r2SCAN+D3(BJ)-ATM gives Mo2SiP (P4mm) a cell volume per atom of 13.7 A^3/atom.
r2SCAN predicts that Be2Zn4S2TeSe3 (C2) has a cell volume per atom of 20.6 A^3/atom.
PET-OMAD-S (machine-learned potential) gives Y3GaSe2 (Immm) ((001) in-plane biaxial strain of +2%) a cell volume per atom of 24.3 A^3/atom.
HSE06 predicts that KTlI2 (R3m) has a cell volume per atom of 45.7 A^3/atom.
PBEsol+D3 predicts that NaAgIn2S4 (I-4) has a cell volume per atom of 24.8 A^3/atom.
r2SCAN+D3(BJ) gives HfVSnS6 (R3) a cell volume per atom of 21.1 A^3/atom.
SevenNet-l3i5 (machine-learned potential) predicts that Bi2ScO4F (C2/m) has a cell volume per atom of 14.0 A^3/atom.
HSE06 gives Sc3Bi2Se (Immm) a cell volume per atom of 24.6 A^3/atom.
r2SCAN-L predicts that CsCl-type IrAl ((110) in-plane biaxial strain of +0.75%) has a cell volume per atom of 13.7 A^3/atom.
SevenNet-l3i5 (machine-learned potential) predicts that Ti3NbMoGe3 (P4mm) (remark: doubtful: it relaxed to a cell whose proportions differ from the given one's by over 8%) has a cell volume per atom of 16.3 A^3/atom.
r2SCAN gives Al2S3 (I41md) (remark: doubtful: two programs disagree under PBEsol) a cell volume per atom of 24.0 A^3/atom.
HSE06+D3(BJ) gives copper(II) metasilicate (CuSiO3) (Pmma) ((001) in-plane biaxial strain of -1%) (remark: not the ground state) a cell volume per atom of 11.1 A^3/atom. In experiments on unstrained CuSiO3 (R-3), the volume is 15.50 Å³/atom (diffraction).